crystal	symmetry	system	functional	remark	result	expt.
BrPb₂Sb	P3m1, #156	-	DFT-PBE	-	density 6.470 g/cm3; mean nearest-neighbor separation 3.128 Å; a 4.611 Å; c 8.586 Å; average distance from the Br site to its 4 nearest neighbors 3.242 Å	-
Be2C	Fm-3m	+1.5% uniaxial strain along [110]	DFT-PBEsol	-	strain energy per atom 2.227 meV/atom; uniaxial tensile stress (negative in compression) 7.055 GPa	-
sodium germanate	Cmc2₁, #36	-	mBJ	-	electron effective mass 0.68 m₀	-
CdH₂O₄Sn	Pm, #6	-	DFT-PBEsol	-	volume 10 A^3/atom	-
AsGaInP	R3m, #160	+1.2% biaxial strain parallel to (0001)	DFT-r2SCAN	-	strain energy per atom 3.288 meV/atom; average in-plane stress (tensile positive) 1.767 GPa	-
C₂Pb₅Si	P3m1, #156	-1.5% biaxial strain parallel to (0001)	DFT-PBEsol	-	a 3.277 Å; c 19.16 Å; density 10.14 g/cm3; mean nearest-neighbor separation 2.477 Å; distance from carbon to the closest atom in its first coordination shell 1.425 Å; maximum first-shell C–neighbour separation r_max 1.425 Å	-
tin monosulfide	P6₃/mmc, #194	-	PET-MAD-S 1.6 (machine-learned potential)	doubtful: it includes the strain energy of another functional's geometry	formation energy per atom -0.3 eV/atom	SnS (Pnma): formation enthalpy = -100 kJ/mol (298 K)
BaBr2	Fm-3m	on the lattice of BaCl2	DFT-PBE	without LO-TO splitting	top zone-centre optical mode 127 cm^-1	-
ordered W₀.₇₅Mo₀.₂₅S₂	P6̄m2, #187	+4.5% biaxial strain parallel to (0001), zero out-of-plane strain	PET-OMAD-S+D3(BJ) (machine-learned potential)	-	strain energy per atom 61.97 meV/atom; average in-plane stress (tensile positive) 12.24 GPa	-
WTeO6	P4/mbm	-	DFT-HSE06	-	calculated lowest direct bandgap 1.908 eV	-
rutile TiO2	P42/mnm	-2% uniaxial strain along [001]	GFN1-xTB (tight binding)	without LO-TO splitting	top zone-centre optical mode 666 cm^-1	unstrained TiO2 (rutile, P42/mnm): highest zone-centre phonon = 826 cm⁻¹ (single crystal, B2g mode)
GdKS₄Si	P2₁/m, #11	-	PBE+U	-	formation energy per atom -1.7 eV/atom	-
Au2SrSnO4	P-3m1	+1.2% biaxial strain in the (10-10) plane	DFT (LDA)	-	c 12.33 Å; density 8.310 g/cm3; mean nearest-neighbor separation 2.044 Å; distance from strontium to the closest atom in its first coordination shell 2.410 Å; maximum first-shell Sr–neighbour separation r_max 2.414 Å; relative change in the (101̄0) interplanar spacing -1.735 %	-
IrPt2NiGe2	P-4m2	-	WC	doubtful: it includes the strain energy of another functional's geometry	formation energy per atom -0.3 eV/atom	-
MoReS₂Se₂	P3m1, #156	-	PBE+D3(BJ)	-	formation energy per atom -0.5 eV/atom	-
LiBiO₂ (lithium bismuth oxide)	P6̄m2, #187	-	DFT (LDA)	-	electron effective mass 1.71 m₀	-
LiTlCl₃ (lithium thallium chloride)	Fm3̄m, #225	-	MACE-MPA-0 (machine-learned potential)	-	formation energy per atom -1.0 eV/atom	-
AsGeI₂K	P6̄m2, #187	P = 1.5 GPa	DFT-r2SCAN	-	electronic density of states near the Fermi level (within about 0.2 eV) 1.096 states/eV per atom	-
Zr₃TiNb₂N₆ (zirconium titanium niobium nitride)	Pm, #6	uniaxial [100] strain of +2%	PET-OMAD-S (machine-learned potential)	-	strain energy per atom 3.614 meV/atom; uniaxial tensile stress (negative in compression) 5.204 GPa	-
zinc-blende Si₀.₅Ge₀.₅	F4̄3m, #216	-	DFT-r2SCAN	-	volume 21 A^3/atom	-
Au₂CdSe₄Si	I4̄, #82	-	DFT-PBEsol	-	density 7.118 g/cm3; mean nearest-neighbor separation 2.426 Å; a 5.860 Å; c 11.55 Å; average distance from the Au site to its 4 nearest neighbors 2.581 Å	-
D023 hafnium trialuminide	I4/mmm, #139	+3% biaxial strain parallel to (110)	DFT-PBEsol	-	electronic density of states near the Fermi level (within about 0.2 eV) 0.278 states/eV per atom; strain energy per atom 23.83 meV/atom; average in-plane stress (tensile positive) 7.138 GPa	-
delta-niobium nitride	-	-	DFT-PBEsol	-	elastic stiffness c44 91.13 GPa; isotropic Poisson ratio (VRH) 0.306; longitudinal sound velocity vl (polycrystalline) 7.944 km s⁻¹; transverse acoustic velocity vT in polycrystalline form 4.198 km s⁻¹; elastic Debye temperature θD 638.2 K	C44 = 117 GPa (295 K, neutron scattering), Poisson's ratio = 0.26 (sound velocity), Debye temperature = 363 K (calorimetric, heat capacity); NbN (hexagonal epsilon-NbN, P63/mmc): longitudinal speed of sound = 8.77 km/s (ceramic, 300 K, ultrasonic interferometry), transverse speed of sound = 4.91 km/s (ceramic, 300 K, ultrasonic interferometry)
Bi2FeAlO6	R3	-	DFT-PBEsol	not the ground state; doubtful	electron effective mass 4.87 m₀	-
CNZr₂	R3̄m, #166	-	LAK	-	electronic density of states near the Fermi level (within about 0.4 eV) 0.236 states/eV per atom	-
cubic perovskite lanthanum aluminate	-	uniaxial [110] strain of -2%	DFT-PBEsol	-	strain energy per atom 5.138 meV/atom; uniaxial tensile stress (negative in compression) -7.531 GPa	-
TaVSe₅ (tantalum vanadium selenide)	I4mm, #107	-	DFT-PBE	doubtful: it includes the strain energy of another functional's geometry	formation energy per atom -0.2 eV/atom	-
intermetallic FePt₃	P4/mmm, #123	-	DFT-PBEsol	-	a 3.873 Å; c 3.829 Å; density 18.54 g/cm3; mean nearest-neighbor separation 2.723 Å; distance from platinum to the closest atom in its first coordination shell 2.723 Å; maximum first-shell Pt–neighbour separation r_max 2.739 Å	FePt3 (isoferroplatinum, Pm-3m): density = 18.42 g/cm³ (calculated from X-ray cell)
intermetallic CoFe	P6̄m2, #187	-0.5% biaxial strain parallel to (0001)	SevenNet-l3i5 (machine-learned potential)	-	volume 11 A^3/atom	unstrained CoFe (Pm-3m): volume = 11.66 Å³/atom (diffraction)
CMgSeZr	P3m1, #156	-	PET-OMAD-S+D3(BJ) (machine-learned potential)	without LO-TO splitting	top zone-centre optical mode 729 cm^-1	-
SnGeSi4N8	R3m	-	GFN1-xTB (tight binding)	-	lowest zone-center optical phonon frequency (negative if imaginary) 176.6 cm^-1	-
BaPt₂Se₃ (barium platinum selenide)	P4₁2₁2, #92	-	SevenNet-l3i5 (machine-learned potential)	-	elastic stiffness c44 8.87 GPa; isotropic Poisson ratio (VRH) 0.440	-